Crystal & Symmetry & System & experiment & Theory & Remark & Conduction band minimum below the vacuum level [eV] \\
\hline
PNbS4(100) surface & I-4 & 8.4 Å thick & - & revPBE & doubtful: the cells may differ in a second way, such as a distortion that only some of them made, so their differences needn't come from the stated change & 5.24 \\
galena (PbS) & - & (001)-oriented surface, 15.0 Å thick & PbS (Fm-3m): electron affinity = 4.6 eV (300 K) & DFT-PBE & - & 3.52 \\
berndtite (SnS2) & P-3m1 & isolated sheet, 2-layer-thick film & SnS2 (P-3m1): electron affinity = 4.16 eV (single crystal, 300 K, slight surface contamination, possible band bending, XPS and IPES) & r²SCAN+D3(BJ) & - & 5.18 \\
CdInAlO4 & R3m & (11-20) surface, 6.7 Å film & - & PBEsol+D3(BJ) & - & 4.84 \\
Si3Ge2Sn(11-20) surface & P3m1 & 4.0 Å thick hydrogen-passivated film & - & DFT-r2SCAN & - & 2.82 \\
Bi2S3 & - & isolated sheet & - & DFT-HSE06 & - & 5.11 \\
SiHfO4(100) surface & P4/nbm & 5.0 Å thick & - & DFT-r2SCAN & - & 2.68 \\
NaCl & - & (110) slab, ≈8 Å thick, Na → K substitution at the outermost Na sites & - & LAK & - & 0.86 \\
trigonal Mg3Bi2(11-20) surface & - & 4.7 Å thick & - & DFT-PBE & - & 3.50 \\
α-GeSe & - & isolated sheet, 1 monolayer & GeSe (Pnma): electron affinity = 4.27 eV (ionisation energy less the band gap) & DFT (LDA) & - & 3.69 \\
ordered Mg0.75Zn0.25O(110) surface & P4/mmm & 10.6 Å thick & - & DFT-PBEsol & - & 2.36 \\
fergusonite LuTaO4(010) surface & C2/c & 5.4 Å thick & - & HSE06@PBE & - & 2.78 \\
Sr2NF & R-3m & (11-20) surface, 7.6 Å film & - & DFT-PBE & - & 1.85 \\
rocksalt AlN(001) surface & - & 8.1 Å thick & AlN (P63mc): electron affinity = 1.9 eV & DFT-PBEsol & - & 1.54 \\
Zr2S2TeSe & - & sheet & - & revPBE & - & 4.93 \\
In2GaAs2Sb & P3m1 & (11-20) surface, 8.6 Å film & - & DFT-PBEsol & - & 3.96 \\
MoWP2Br2 & - & sheet & - & DFT-PBEsol & doubtful & 3.08 \\
orthorhombic BaCl2 & Pnma & (001) surface, 9.4 Å film & - & DFT-PBEsol & - & 1.57 \\
alpha-V2O5(010) surface & - & 17.3 Å thick & V2O5 (Pmmn): electron affinity = 6.46 eV & DFT-PBE & - & 5.58 \\
monoclinic HfO2(001) surface & - & 5.2 Å thick & HfO2 (phase not stated): electron affinity = 2.7 eV & TPSS & - & 2.53 \\
PbBr2 & P-3m1 & isolated sheet, 1 monolayer & - & DFT-PBE & - & 4.17 \\
lautite (CuAsS) & Pnma & (010) surface, 3.8 Å film & - & RPBE & - & 4.60 \\
rocksalt BaS(110) surface & - & 8.9 Å thick & BaS (cubic, Fm-3m): electron affinity = 0.84 eV (800 K) & DFT-PBE & - & 1.51 \\
SnHfO4(110) surface & I41md & 7.3 Å thick & - & PBE0@PBE & - & 4.57 \\
ordered Ge0.5Si0.5O2(110) surface & I41md & 8.6 Å thick & - & PBEsol+D3(BJ) & - & 5.43 \\
chalcopyrite MgSnAs2(110) surface & - & 4.3 Å thick & - & DFT-PBEsol & - & 4.20 \\
Ge2Si(100) surface & Pmn21 & 7.8 Å thick hydrogen-passivated film & - & SCAN & - & 3.29 \\
beta-Si3N4(0001) surface & - & 7.2 Å thick & Si3N4 (amorphous): electron affinity = 2.1 eV & LAK & - & 3.46 \\
ordered ZnS0.6Se0.4(11-20) surface & R3m & 7.7 Å thick & - & DFT-PBEsol & - & 3.63 \\
W2MoS3Se3 & Cm & isolated sheet, 2-layer-thick film & - & rev-vdW-DF2 & doubtful & 4.24 \\
Hg2STe & R3m & (11-20) surface, 4.4 Å film & - & DFT-PBEsol & - & 3.97 \\
MoWTe4 & C2/m & sheet, 1 layer & - & rVV10 & - & 3.90 \\